DFT results

PET-MAD-S 1.6 (machine-learned potential) gives Sc2SbTe [R3m] a V/N of 26.0 Å³/atom.
PET-OMAD-S (machine-learned potential) gives MgTe [F-43m] a V/N of 33.3 Å³/atom. As measured, MgTe (P63mc) has a volume of 32.42 Å³/atom (diffraction).
TM gives SnGa [C2/m] a V/N of 22.1 Å³/atom.
SCAN+rVV10 predicts that Ga3AlNbZr [R3m] has a V/N of 15.9 Å³/atom.
EAM (force field) gives hcp cobalt ([1-100] axis strained uniaxially by -1%) a V/N of 11.1 Å³/atom. As measured, unstrained Co (P63/mmc) has a volume of 11.08 Å³/atom (diffraction).
r2SCAN predicts that Ga3AsSb2 [P3m1] (2 GPa) has a V/N of 26.0 Å³/atom.
HSEsol predicts that Cu2LiSbS4 [I-42m] has a V/N of 19.7 Å³/atom.
PET-OMat-S (machine-learned potential) predicts that Be4TeO3 [P-43m] has a V/N of 10.5 Å³/atom.
HISS predicts that Ni2Ge [P63/mmc] (+1% biaxial strain in the (11-20) plane) has a V/N of 11.3 Å³/atom.
r2SCAN gives Sc3Rh2Pt [P4/mmm] a V/N of 16.9 Å³/atom.
r2SCAN gives Sn2CuAuPd4 [Amm2] a V/N of 16.2 Å³/atom.
optB88-vdW predicts that α-Ti [P63/mmc] has a V/N of 17.0 Å³/atom. When Ti (P63/mmc) is measured, the volume is 17.66 Å³/atom (diffraction).
MACE-MPA-0 (machine-learned potential) gives ZnBa2O2Br2 [C2/m] a V/N of 26.1 Å³/atom.
SevenNet-0 (machine-learned potential) predicts that AuCoSr4 [P4/mmm] has a V/N of 36.6 Å³/atom.
PET-OMAD-S (machine-learned potential) gives ordered Mg0.75Zn0.25O [P3m1] a V/N of 11.9 Å³/atom.
LDA predicts that Cr3Si-type Nb3Sb (2 GPa) has a V/N of 17.4 Å³/atom. Experimentally, Nb3Sb (Pm-3n) at ambient pressure has a volume of 18.24 Å³/atom (diffraction).
HSE06 gives LiGePSe [R3m] a V/N of 21.4 Å³/atom.
AM05 gives AgInGeSe4 [I-4] (+1% uniaxial strain along [001]) a V/N of 26.3 Å³/atom.
SG4 predicts that rhombohedral lanthanum aluminate [R-3c] has a V/N of 10.7 Å³/atom. In the lab, LaAlO3 (R-3c) shows a volume of 10.85 Å³/atom (diffraction).
PET-OMAD-S (machine-learned potential) gives In3PAsSb [C2221] a V/N of 29.1 Å³/atom.
PBEsol predicts that ZnCa2Sr3N3Cl3 [Cm] has a V/N of 19.7 Å³/atom.
HISS+SOC predicts that Bi2Mg2RbCs [P4mm] has a V/N of 37.5 Å³/atom.
r2SCAN predicts that Al4InAs3P2 [Imm2] has a V/N of 22.9 Å³/atom.
HISS gives Ag2Te [P212121] a V/N of 23.5 Å³/atom. As measured, Ag2Te (P21/c) has a volume of 22.61 Å³/atom (diffraction).